Calculated properties

tetragonal LiAg2SbSe4 (I-4, No. 82), Au at the Ag position (AuAg) (site 2 of 2), 1 out of 8; HSE06 (remark: doubtful); calculated largest gap near EF 1.010 eV
orthorhombic La2Pd3TiGe4 (C222, No. 21); r2SCAN; density of states N(E) averaged over approximately EF ± 0.4 eV 0.456 states/eV per atom
Zr2MoAu (P4/mmm); LDA (VWN); density of states N(E) averaged over approximately EF ± 0.2 eV 0.813 states/eV per atom; average vF 3.904 10⁵ m/s
cubic Rb2CaCdF6 (Fm-3m, No. 225), neutral Ca self-interstitial (Ca_i), 40-atom supercell, referenced to the pure elements; LDA; E_form 2.97 eV
Sc3Sb2Te (C2/m); r2SCAN; density of states N(E) averaged over approximately EF ± 0.2 eV 0.382 states/eV per atom
In3SbSe2 (I4/mmm), neutral In-on-Se antisite, 30-atom cell; PBEsol; density of states N(E) averaged over approximately EF ± 0.4 eV 0.310 states/eV per atom
NbW4 (C2/m), (110) surface, 12.7 Å film; r2SCAN; density of states N(E) averaged over approximately EF ± 0.2 eV 0.607 states/eV per atom
tetragonal Ru4Al3B2 (P4/mmm, No. 123), neutral Al vacancy (VAl) (next to 2 Al, 4 B and 8 Ru), 36 atoms/cell; HSE06; density of states N(E) averaged over approximately EF ± 0.4 eV 0.253 states/eV per atom
hexagonal Na3Ba3As2Bi (P-62m, No. 189), (10-10) face, 21.2 Å thick; PBEsol; VBM depth below vacuum 2.26 eV
GaAl5P6 (P31m), neutral Al vacancy (site 1 of 2), 36-atom cell; r2SCAN (remark: doubtful: the moment doesn't fit the electron count, so bands are partly filled on this k-mesh); calculated largest gap near EF 1.404 eV; calculated E_LUMO − E_HOMO 0.000 eV
monoclinic In2AlBSb4 (Cm, No. 8), (0 1 0) face, 6.4 Å thick; PBEsol; E_surf 0.45 J/m^2
hexagonal PdAu3 (P63/mmc, No. 194); HSE06 (remark: doubtful: it includes the strain energy of another functional's geometry); enthalpy of formation -0.10 eV/atom; vs experiment: PdAu3 (alloy, Fm-3m): formation enthalpy -32 kJ/mol (298 K, direct reaction calorimetry)
orthorhombic Hf3NiGe2 (Pnma, No. 62), (1 0 0) face, 10.6 Å thick; r2SCAN; E_surf 1.91 J/m^2
tetragonal TiTaIr2 (P4/mmm, No. 123); HSE06; calculated band gap 0.00 eV
monoclinic ScVAsPO8 (Cm, No. 8); r2SCAN; volume per atom 11.7 A^3/atom
triclinic Si2Te2I (P-1, No. 2), Ge at the Si position (GeSi) (next to 1 Si and 3 Te), 1 out of 12; r²SCAN+D3(BJ); substitutional energy 0.16 eV
trigonal Mn2Fe5Co (P3m1, No. 156), Zn at the Mn position (ZnMn) (next to 6 Fe and 6 Mn), dopant: Zn, 25%; r2SCAN; density of states N(E) averaged over approximately EF ± 0.4 eV 0.867 states/eV per atom; spin polarization ratio near the Fermi energy -65.13 %; net spin magnetic moment per cell 42.3 μ_B; largest local spin magnetic moment μ_spin 3.627 μ_B
RbMnAs (P4/nmm), neutral As vacancy, 24-atom cell, from the pure elements; MACE-MPA-0 (machine-learned potential); E_form 2.81 eV
rhombohedral KNaSrCaBr6 (R3, No. 146); r2SCAN; volume per atom 34.9 A^3/atom
monoclinic Ba2Al (C2/m, No. 12); LDA; calculated band gap 0.00 eV
In3Al2GaN5As (Cm); PET-OMat-S (machine-learned potential); bulk modulus B0 113 GPa
hexagonal BaPdP (P63/mmc, No. 194), (11-20) face, 4.2 Å thick; r²SCAN+SOC; density of states N(E) averaged over approximately EF ± 0.2 eV 0.814 states/eV per atom
orthorhombic BaMg2Ga6 (Immm, No. 71), (1 0 0) face, 8.6 Å thick; AM05; work function 3.24 eV
trigonal GaBP2 (P3m1, No. 156), (11-20) face, 7.0 Å thick; r2SCAN; VBM depth below vacuum 5.55 eV
monoclinic HfZrS2Te2 (P2/m, No. 10), two-dimensional crystal, 3L; rVV10; work function 5.18 eV
tetragonal Hf2Pd9Bi (P4/mmm, No. 123), neutral interstitial C (C_i), 24-atom supercell, referenced to the pure elements; r2SCAN; E_form 2.72 eV
RhCu2Al4 (Cmmm), neutral Cu-on-Rh antisite, 42-atom cell, from the pure elements; rev-vdW-DF2 (remark: doubtful: it includes the strain energy of another functional's geometry); E_form 2.00 eV
tetragonal CoPt (P4/nmm, No. 129), (1 0 1) face, 10.0 Å thick; r2SCAN; average distance from each atom to its closest neighbor 2.470 Å; height difference between the highest and lowest nuclei in the film 8.879 Å; minimum interatomic distance 2.330 Å
monoclinic Al2Te2S3 (C2/m, No. 12); LDA; calculated band gap 0.81 eV
rhombohedral Mg2Cd3S3Te2 (R3m, No. 160), (11-20) face, 6.4 Å thick; WC; VBM depth below vacuum 5.42 eV
Sr3YPt8 (Cm), neutral Pt vacancy (site 4 of 4), 36-atom cell; PBEsol; density of states N(E) averaged over approximately EF ± 0.4 eV 0.591 states/eV per atom
orthorhombic In5GaP2Sb4 (Pmm2, No. 25); r²SCAN+D3(BJ); calculated E_LUMO − E_HOMO 0.082 eV